ordered Al0.75Ga0.25O (No. 1), -1.2% uniaxial strain along [001] by evGW@r2SCAN → theoretical smallest direct gap 5.217 eV
CaPdLiZn (R3m) by GGA-PBEsol → orientationally averaged ρλ figure of merit 12.33 10⁻¹⁶ Ω m², resistivity–mean free path product in the basal plane 11.08 10⁻¹⁶ Ω m², ρ × λ parallel to the c axis 15.90 10⁻¹⁶ Ω m², Voigt-Reuss-Hill Poisson ratio ν_VRH 0.321, longitudinal wave speed cL in a polycrystal 3.817 km s⁻¹, S-wave velocity of the polycrystalline material 1.962 km s⁻¹
Cd2Hg3S8Zn3 (No. 156) by optPBE-vdW (remark: doubtful: the gap is so narrow that the bands may be inverted) → orientationally averaged effective hole mass (harmonic average) 0.182 mₑ
CdClLiSe (No. 160) by GGA-PBEsol → G_Hill 10.28 GPa, aggregate Young's modulus Y (VRH) 27.75 GPa, second-order elastic constant C11 56.58 GPa, second-order elastic constant C12 29.65 GPa, second-order elastic constant C13 18.61 GPa
Ca2In (No. 139) by HSE06 → electronic density of states near the Fermi level (within about 0.2 eV) 0.542 states/eV per atom, ⟨vF⟩ 6.839 10⁵ m/s
CSe2 (Cmce), at 6 GPa by HSE06+D3 (remark: doubtful: two programs disagree under rVV10) → wavenumber of the lowest-lying optical phonon at the Brillouin zone centre (negative if imaginary) 56.74 cm-1
YGa6AlN8 (P-42m) by WC → electron effective mass m* 0.20 mₑ
O6Sr2TiZr (No. 12), +1.6% biaxial strain in the (001) plane, other dimensions held by r2SCAN+D3(BJ)-ATM → wavenumber of the lowest-lying optical phonon at the Brillouin zone centre (negative if imaginary) 41.02 cm-1, ε∞ (isotropic average) 4.852, static refractive index n(0) averaged over directions 2.203
CuNiZr4 (No. 97) by LAK (remark: doubtful: it includes the strain energy of another functional's geometry) → E_f -0.12 eV atom⁻¹
Ga2O3 (Ia-3), at 6 GPa by r²SCAN → lattice parameter a 9.183 Å, ρ_calc 6.432 g/cc, mean NN distance 1.922 Å, shortest center-to-vertex distance in the O coordination polyhedron 1.916 Å, maximum first-shell bond length around oxygen 2.019 Å, (V − V0)/V0 -2.607 % [experimental value: Ga2O3 (Ia-3): a = 9.255 Å (film, X-ray diffraction); Ga2O3 (corundum, R-3c) at ambient pressure: density 6.44 g/cm³ (calculated from unit cell)]
MgMo2O4 (No. 227) by r²SCAN → electronic density of states near the Fermi level (within about 0.4 eV) 0.474 states/eV per atom
Sc2NbZn (P4/mmm), -3.6% biaxial strain in the (100) plane, other dimensions held by r²SCAN (remark: without LO-TO splitting) → highest-frequency Γ mode without LO–TO splitting 258 cm-1